Computed values

HSE12 predicts that a neutral In-on-Y antisite in Y3PdAuAgIn3 (P3) (27-atom cell) has a density of electronic states g(E) within roughly 0.4 eV on either side of the Fermi level of 0.325 states/eV per atom. optB88-vdW predicts that Co substituting for Fe (site 2 of 2) in 6H-BaFeO₃ (P6₃/mmc) (1 out of 6) has a density of electronic states g(E) within roughly 0.4 eV on either side of the Fermi level of 0.319 states/eV per atom, a spin polarization near the Fermi level of -22.30 %, a net μ_spin per cell of 19.04 Bohr magnetons and a maximum local spin moment of 3.587 Bohr magnetons. HSE predicts that Sc₃Rh₂In₃ (P-62m) has a density of electronic states g(E) within roughly 0.4 eV on either side of the Fermi level of 0.487 states/eV per atom. SOGGA gives a neutral Ir-on-Co antisite defect (next to 4 Fe and 8 Ir) in FeIr₄Co₃ (I4/mmm) (32-atom host supercell) a density of electronic states g(E) within roughly 0.4 eV on either side of the Fermi level of 1.351 states/eV per atom, a spin polarization near the Fermi level of -4.40 %, a net μ_spin per cell of 19.45 Bohr magnetons and a maximum local spin moment of 2.387 Bohr magnetons. vdW-DF3-opt1 gives Zn substituting for Fe in V3Fe (Pm-3n) (1 in 8) a density of electronic states g(E) within roughly 0.4 eV on either side of the Fermi level of 0.900 states/eV per atom. HSE predicts that Re substituting for Pt in A15 Cr₃Pt (25% Re doping) has a density of electronic states g(E) within roughly 0.4 eV on either side of the Fermi level of 0.698 states/eV per atom. r²SCAN predicts that Sn substituting for Pb in Zr5Pb3 (P63/mcm) (1 in 12) has a density of electronic states g(E) within roughly 0.4 eV on either side of the Fermi level of 0.638 states/eV per atom. GGA-PBEsol predicts that Li substituting for Ag in LaRhAgGa2 (Cmme) (1 in 6) has a density of electronic states g(E) within roughly 0.4 eV on either side of the Fermi level of 0.550 states/eV per atom. LDA gives ZrAu2Al (Fm-3m) a density of electronic states g(E) within roughly 0.4 eV on either side of the Fermi level of 0.369 states/eV per atom. BLYP predicts that Ru₃Co₂RhAl₆ (Cmmm) has a density of electronic states g(E) within roughly 0.4 eV on either side of the Fermi level of 0.619 states/eV per atom and a ΔH_mix relative to RuCoAl₂ (P4/mmm) and RuRhAl₂ (P4/mmm) of 7.530 meV/atom. WC gives WAl₄ (Cm) a density of electronic states g(E) within roughly 0.4 eV on either side of the Fermi level of 0.332 states/eV per atom. r²SCAN predicts that Zn substituting for Co in Co₃NiAs₃S₅ (R3) (1 out of 6) has a density of electronic states g(E) within roughly 0.4 eV on either side of the Fermi level of 0.432 states/eV per atom. BEEF-vdW gives L12 Fe3Ga (Pm-3m) a density of electronic states g(E) within roughly 0.4 eV on either side of the Fermi level of 0.619 states/eV per atom, a spin polarization near the Fermi level of -24.47 % and a maximum local spin moment of 2.346 Bohr magnetons. When Fe3Ga (Fm-3m) is measured, the ordered moment is 1.7 μB (for Fe). r²SCAN predicts that Cu substituting for Au in Ti₃Co₂Au₃ (P-62m) (1 out of 9) has a density of electronic states g(E) within roughly 0.4 eV on either side of the Fermi level of 0.645 states/eV per atom. HSE12s predicts that PtGe2 (P-1) has a density of electronic states g(E) within roughly 0.4 eV on either side of the Fermi level of 0.347 states/eV per atom. rVV10 gives FeSN (Pmn2₁) a density of electronic states g(E) within roughly 0.4 eV on either side of the Fermi level of 0.333 states/eV per atom, a spin polarization near the Fermi level of -14.39 % and a maximum local spin moment of 0.732 Bohr magnetons. optB88-vdW gives Ir₂NiO₆ (P4₂/mnm) a density of electronic states g(E) within roughly 0.4 eV on either side of the Fermi level of 0.574 states/eV per atom, a spin polarization near the Fermi level of 17.73 % and a maximum local spin moment of 0.970 Bohr magnetons. MN15-L gives As substituting for Ge (site 1 of 3) in Ba₂Mg₃AlGe₄ (P-4m2) (25% As doping) a density of electronic states g(E) within roughly 0.4 eV on either side of the Fermi level of 0.211 states/eV per atom. r2SCAN+SOC predicts that a neutral Al monovacancy in AlNbCN (P3m1) (36-atom host supercell) has a density of electronic states g(E) within roughly 0.4 eV on either side of the Fermi level of 0.319 states/eV per atom. HSEsol gives Ge substituting for Sn in Y₃RhPd₂Sn₃ (P31m) (1 out of 9) a density of electronic states g(E) within roughly 0.4 eV on either side of the Fermi level of 0.247 states/eV per atom. GGA-PBEsol predicts that Hf substituting for Zr (8-fold site) in ZrNiCuAl (P-6m2) (1 out of 8) has a density of electronic states g(E) within roughly 0.4 eV on either side of the Fermi level of 0.567 states/eV per atom. HSE gives a neutral Y interstitial in Y8NSe3S3 (R-3m) (30-atom cell) a density of electronic states g(E) within roughly 0.4 eV on either side of the Fermi level of 0.352 states/eV per atom. HSEsol predicts that Bi substituting for Pd (site 3 of 4) in keithconnite (Pd₂₀Te₇) (1 out of 20) has a density of electronic states g(E) within roughly 0.4 eV on either side of the Fermi level of 0.332 states/eV per atom. r²SCAN gives B substituting for C in Ti2W4CN5 (P3m1) (1 in 4) a density of electronic states g(E) within roughly 0.4 eV on either side of the Fermi level of 0.431 states/eV per atom. r²SCAN predicts that a neutral Fe-on-Al antisite in Ru2FeAl (P4/mmm) (32-atom cell) has a density of electronic states g(E) within roughly 0.4 eV on either side of the Fermi level of 0.619 states/eV per atom, a spin polarization near the Fermi level of 27.42 %, a net μ_spin per cell of 30.05 Bohr magnetons and a maximum local spin moment of 3.244 Bohr magnetons. r²SCAN gives Mo substituting for Nb (next to 9 Nb and 5 Ta) in Ta₂Nb₅ (C2/m) (1 out of 20) a density of electronic states g(E) within roughly 0.4 eV on either side of the Fermi level of 1.267 states/eV per atom. r2SCAN+SOC predicts that Pd2InS3 (P-3m1) has a density of electronic states g(E) within roughly 0.4 eV on either side of the Fermi level of 0.426 states/eV per atom. r²SCAN gives ScZr5N6 (C2/m) a density of electronic states g(E) within roughly 0.4 eV on either side of the Fermi level of 0.279 states/eV per atom. rev-vdW-DF2 gives MoReSe₄ (Pmmn) a density of electronic states g(E) within roughly 0.4 eV on either side of the Fermi level of 0.419 states/eV per atom. HSE gives güggenite (MgCu₂O₃) a density of electronic states g(E) within roughly 0.4 eV on either side of the Fermi level of 0.205 states/eV per atom. GGA-PBEsol predicts that W substituting for Ta in Ba₂CoTaO₆ (Fm-3m) (1 out of 4) has a density of electronic states g(E) within roughly 0.4 eV on either side of the Fermi level of 0.416 states/eV per atom, a spin polarization near the Fermi level of -59.31 %, a net μ_spin per cell of 14.29 Bohr magnetons and a maximum local spin moment of 2.768 Bohr magnetons. r²SCAN predicts that Co₃CuS₈ (R-3) has a density of electronic states g(E) within roughly 0.4 eV on either side of the Fermi level of 0.540 states/eV per atom.